Computed values

Pb2SO5 (C2/m), -1% uniaxial strain along [010] by MACE-MPA-0 (machine-learned potential) → volume 17 Å³/atom; vs observed: unstrained Pb2SO5 (C2/m): volume = 15.61 Å³/atom (diffraction)
double perovskite ReSr2LiO6 (No. 225) by MACE-MPA-0 (machine-learned potential) → volume 12 Å³/atom
NbTa5N6 (No. 8), at p = 10 GPa by PBE → volume 11 Å³/atom
inverse perovskite PbBa3O by r2SCAN → volume 33 Å³/atom; vs observed: volume = 32.54 Å³/atom (diffraction)
Si7Ge (No. 215) by Tersoff (force field) → volume 20 Å³/atom
TiSi2O6 (No. 5) by rigid-ion Morse (force field) → volume 14 Å³/atom
In4GaP4As (Imm2) by MACE-MPA-0 (machine-learned potential) → volume 26 Å³/atom
PbS2O5 (P21/c), +3% biaxial strain in the (001) plane by PET-OMat-S (machine-learned potential) → volume 18 Å³/atom
YScGaN3 (Imm2), at 10 GPa by PBEsol → volume 11 Å³/atom
lanthanum lutetium oxide (No. 167) by PBE → volume 15 Å³/atom
CuAu-ordered CuInTe2 (P-4m2) by PET-OMat-S (machine-learned potential) → volume 31 Å³/atom; vs observed: CuInTe2 (I-42d): volume = 29.33 Å³/atom (diffraction)
NbHf4N5 (No. 166) by PBEsol → volume 11 Å³/atom
AlPbSiH (No. 156) by vdW-DF-cx → volume 19 Å³/atom
Mg3ZnTe4 (P-43m), -2% biaxial strain in the (111) plane by PBE → volume 32 Å³/atom
HZO (No. 12), ordered, space group C2/m, 25% unlike pairs by PBEsol → volume 14 Å³/atom
In2PAs (No. 160) by PBEsol → volume 27 Å³/atom
Rh (Fm-3m) by rSCAN → volume 14 Å³/atom; vs observed: volume = 13.75 Å³/atom (diffraction)
gallium antimonide by r2SCAN → volume 29 Å³/atom
Al2CuAg (No. 25), uniaxial strain ε = +4.5% along [001] by EAM (force field) (remark: doubtful: it relaxed to a cell whose proportions differ from the given one's by over 8%) → volume 16 Å³/atom
SnPbH8 (No. 38) by rev-vdW-DF2 → volume 12 Å³/atom
TaSi4C5 (No. 160) by GFN1-xTB (tight binding) → volume 12 Å³/atom
Nb3Mo3PtAl (R3), -2% uniaxial strain along [0001] by PET-OMAD-S (machine-learned potential) → volume 16 Å³/atom
Al6GaAs5Sb2 (No. 160) by GFN1-xTB (tight binding) → volume 23 Å³/atom
alpha′-aluminum hydride by PBE → volume 10 Å³/atom; vs observed: AlH3 (Pnnm): volume = 9.52 Å³/atom (293 K, diffraction)
W2Sr3O9 (No. 167) by PET-MAD-S 1.6 (machine-learned potential) → volume 13 Å³/atom
cadmium germanium nitride (No. 160) by PBE → volume 14 Å³/atom
Ta2Mn4O9 (No. 165) by PBE+U → volume 12 Å³/atom
AlRbPBr (No. 9) by PET-MAD-S 1.6 (machine-learned potential) → volume 32 Å³/atom
RbLi4La (P6/mmm), -1% uniaxial strain along [0001] by MACE-MPA-0 (machine-learned potential) (remark: doubtful: it relaxed to a cell whose proportions differ from the given one's by over 8%) → volume 37 Å³/atom
In2YN3 (No. 164) by r2SCAN → volume 13 Å³/atom
ReSSe (No. 164) by rev-vdW-DF2 → volume 19 Å³/atom
half-Heusler TiNiSb by AM05 → volume 17 Å³/atom; vs observed: volume = 16.92 Å³/atom (diffraction)